Computed values

crystal, space group, system, method, remark, result, observed
Sr2Mg3InAg2, I4mm, -, DFT (PBEsol), -, volume 25.0 Å³ per atom, -
Si (silicon), "C2/m, monoclinic", "(110) slab, 13.9 Å film, hydrogen-capped", r2SCAN meta-GGA, -, theoretical band gap 1.25 eV, bulk Si (Fd-3m): band gap = 1.11 eV (298 K)
LaSbO4 (lanthanum orthoantimonate), "Pbcn, orthorhombic", "(010) slab, 12.9 Å film", PBE+D3, -, ionization energy 5.08 eV, -
CaAl2Si2, -, "(11-20)-oriented film, about 8 Å thick, with Li for the outermost Ca", SCAN, -, work function 4.96 eV, -
LaOI (lanthanum oxyiodide), "P4/nmm, tetragonal", "two-dimensional structure, 1 layer", r2SCAN+D3(BJ), -, ionization energy 6.88 eV, -
HfO2 (hafnium oxide), "Pca21, orthorhombic", "point defect V_Hf (q = 0), 24-atom cell", optB88-vdW, -, net spin moment of the cell 4 μB; largest spin moment on one atom 0.852 μB, -
ThRhAl, P-62m, -, SevenNet-0 (machine-learned potential), -, volume 20.8 Å³ per atom, -
HfC, -, "(110) film, about 14 Å thick, with Nb for the outermost Hf", DFT-LDA, doubtful, density of states within about 0.2 eV of the Fermi level 0.336 states/eV per atom, -
Tl3SbTe3, "R3m, rhombohedral", "point defect Zn_Tl, 16.7% Zn", r2SCAN meta-GGA, doubtful, lattice constant a 10.99 Å, -
InBP2, "P3m1, trigonal", "point defect In_B (q = 0), 36-atom cell, from the pure elements", DFT (PBEsol), -, formation energy -0.87 eV, -
Ba2LaSbO6, "C2/m, monoclinic", "(010) slab, 9.1 Å film", DFT (PBEsol), -, surface energy 1.27 J/m², -
spinel cadmium indate, "Fd-3m, cubic", "point defect V_Cd (q = 0), 28-atom cell", DFT (PBE), -, net spin moment of the cell 1.999 μB; largest spin moment on one atom 0.393 μB, -
In2Ga2S3Se, P3m1, "Br substituting for S (site 3 of 3), 1 in 12", PBE+D3(BJ), -, theoretical widest gap near the Fermi level 0.633 eV; theoretical gap between filled and empty levels 0.000 eV, -
NbW, "Cmme, orthorhombic", "(010) slab, 9.1 Å film", DFT (PBE), -, density of states within about 0.2 eV of the Fermi level 0.932 states/eV per atom, -
SnPtSe4, "P2/m, monoclinic", "two-dimensional structure, 1 layer", optB88-vdW, doubtful: it includes the strain energy of another functional's geometry, formation energy -0.27 eV per atom, -
GeSiN2O, "Cm, monoclinic", "(010) slab, 9.0 Å film", HSE03, -, theoretical band gap 2.82 eV, -
CdSc2S4, "I-4, tetragonal", "point defect Zn_Sc (site 2 of 2), 1 in 10", r2SCAN meta-GGA, doubtful: it includes the strain energy of another functional's geometry, substitution energy 4.54 eV, -
MnS (manganese sulfide), "Cmc21, orthorhombic", "point defect As_S, 1 in 16", HSE06 hybrid DFT, -, theoretical widest gap near the Fermi level 1.963 eV; theoretical gap between filled and empty levels 1.013 eV; net spin moment of the cell 1 μB; largest spin moment on one atom 4.214 μB, -
RuPtGeSi, "P21, monoclinic", -, DFT (PBE), -, formation energy -0.39 eV per atom, -
MgLa6Al, "P4/mmm, tetragonal", "point defect V_La (q = 0) (next to 2 Al, 8 La and 2 Mg), 32-atom cell, from the pure elements", r2SCAN meta-GGA, -, formation energy 1.19 eV, -
ZrSnSe4, -, two-dimensional structure, DFT (PBE), doubtful, work function 5.74 eV, -
Ta3Co2WMo3, "R3, rhombohedral", -, MACE-MPA-0 (machine-learned potential), -, bulk modulus 210 GPa, -
Ge3Si3N8, R3, "neutral N vacancy (next to 3 Ge), 28-atom cell", HSE06 hybrid DFT, doubtful, theoretical widest gap near the Fermi level 1.861 eV, -
IrO2, P42/mnm, "N substituting for O, 1 in 16", SevenNet-0 (machine-learned potential), -, substitution energy 2.99 eV, -
ordered Ta0.5Nb0.5, "Cmme, orthorhombic", "(010) slab, 9.4 Å film", optB88-vdW, -, density of states within about 0.2 eV of the Fermi level 1.423 states/eV per atom, -
NiAs-type nickel(II) sulfide, -, -, DFT (PBEsol), -, lattice constant a 3.406 Å; lattice constant c 5.075 Å, a = 9.616 Å (hexagonal)
ZrS2 (zirconium disulfide), -, two-dimensional structure, HSE06 hybrid DFT, -, electron affinity 5.06 eV, -
CuAu-ordered copper indium sulfide, -, "point defect Co_Cu, 1 in 8", r2SCAN+rVV10, -, net spin moment of the cell 2.074 μB; largest spin moment on one atom 1.791 μB, -
Ge2SSe, P21/m, "sheet, 3 layers", DFT (PBE), -, hole mass (harmonic mean over directions) 0.666 m_e, -
FeB4 (iron tetraboride), "Pnnm, orthorhombic", "point defect Mn_Fe, 1 in 8", DFT (PBE), -, substitution energy -0.58 eV, -
half-Heusler ScNiSb, "F-43m, cubic", "point defect V_Sc (q = 0), 24-atom cell, from the pure elements", DFT (PBEsol), -, formation energy 3.95 eV, -
MgV2O6 (magnesium metavanadate), "C2/m, monoclinic", -, CHGNet 0.3.0 (machine-learned potential), -, volume 13.9 Å³ per atom, volume = 11.28 Å³/atom (diffraction)